{"formula": "Ni2TiAl", "sg": "Fm-3m", "measured": "a = 5.895 Å (Heusler, fully ordered, Guinier X-ray powder diffraction)", "xc": "PBE+D3", "unit cell dimension a [Å]": 5.823}
{"formula": "zinc-blende AlP", "sg": "F-43m", "xc": "optB88-vdW", "volume [Å^3/atom]": 20.8}
{"formula": "L12 Al₃Sc", "sg": "Pm3̄m, No. 221", "xc": "DFT-r2SCAN", "elastic stiffness constant C33 [GPa]": 198, "elastic stiffness constant C44 [GPa]": 81.1, "elastic stiffness constant C66 [GPa]": 81.1}
{"formula": "B20 PtAl", "sg": "P213", "measured": "a = 4.866 Å (FeSi type)", "xc": "HSE06+D3", "unit cell dimension a [Å]": 4.805}
{"formula": "C15 ZrZn2", "sg": "Fd-3m", "measured": "formation enthalpy = -148 kJ/mol (298 K)", "xc": "DFT-r2SCAN", "formation energy from the elements [eV/atom]": -0.38}
{"formula": "almandine (Al₂Fe₃O₁₂Si₃)", "xc": "vdW-DF3-opt2", "remark": "in its own antiferromagnetic order", "net magnetic moment μ [μB/atom]": 0.00}
{"formula": "B1 NZr", "measured": "formation enthalpy = -1.891 eV/atom (NaCl type, 298 K)", "xc": "OFR2", "formation energy from the elements [eV/atom]": -1.94}
{"formula": "tetragonal Br₅CsPb₂", "xc": "r2SCANh", "formation energy from the elements [eV/atom]": -1.37}